ordered PbSe0.5Te0.5 (space group I41/amd)
functional: DFT (PBEsol)
calculated minimum direct band gap: 0.266 eV
experiment: PbSe0.5Te0.5 (alloy, Fm-3m): band gap = 0.3 eV (300 K, optical gap)

ordered Hf0.5Zr0.5SnSe4 (space group P-3m1), Se-site P (PSe) (site 2 of 4), 1 out of 24
functional: r2SCAN+D3(BJ)
remark: doubtful
net magnetic moment of the simulation cell (spin only): 1 Bohr magnetons

SrZnGe (space group P-6m2)
functional: optPBE-vdW
near-Fermi-level density of states (DOS, window half-width ≈ 0.4 eV): 0.363 states/eV per atom

V9W4 (space group R-3m), neutral W vacancy (16-fold site), 52-atom cell, V-rich
functional: PET-MAD-S 1.6 (machine-learned potential)
energy of formation: 5.20 eV